Simulation summary

We ran PET-OMat-S (machine-learned potential) on MgY2Li (P4mm) and found that its enthalpy of formation is 0.01 eV atom⁻¹.
We ran DFT-r2SCAN on tetragonal Cu$_{2}$HgSnS$_{4}$ (copper mercury tin sulfide) (I$\bar{4}$2m, no. 121) (uniaxially strained by +2% along [110], zero transverse strain) and found that its computed energy gap is 0.00 eV. Measurements on unstrained Cu2HgSnS4 (I-42m) find an optical gap of 0.9 eV (at an unstated temperature).
We ran SevenNet-0 (machine-learned potential) on tetragonal Cu$_{6}$Zn$_{2}$N (copper zinc nitride) (P4/mmm, no. 123) and found that its average volume per atom is 12.1 Å3/atom.
When orthorhombic ordered BaSn$_{0.5}$Ge$_{0.5}$ (Amm2, no. 38) is calculated with MACE-MPA-0 (machine-learned potential), the B$_{0}$ is 33 GPa.